When NaCl-type ScBi is calculated with PBEsol (remark: without dispersion, so weakly bound layers or chains may lie too far apart), the a-axis lattice constant is 5.940 Å. Experiment gives ScBi (Fm-3m) a = 5.95 Å (NaCl type).
We ran HSE06 on polar orthorhombic HfO2 (space group Pca2_1) with 6.25% of the cations replaced by Sc and 3.12% of the anions replaced by F (stress-free, one quasi-random Hf30Sc2O62F2 cell) (remark: not checked against measurements) and found that its unit-cell parameter a is 5.244 Å, its unit-cell edge b is 5.033 Å and its c-axis length is 5.068 Å.
We ran RPBE on Ga1 Li2 Rh1 in F-43m, No. 216 and found that its a-axis lattice constant is 6.061 Å. In experiments on it, a = 6.032 Å.
We ran HSE06 on the polar Pca2₁ phase of HfO2 with 6.25 cat.% Lu and compensating vacancies on 1.56% of O sites (stress-free, one quasi-random Hf30Lu2O63 cell) (remark: not checked against measurements) and found that its unit-cell parameter a is 5.253 Å, its unit-cell edge b is 5.046 Å and its c-axis length is 5.086 Å.